Benchmark for Na2B2S5 (Pnma)

Volume: measured: 21.45 Å³/atom (diffraction) | calculated: DFT-r2SCAN 21.53 Å³/atom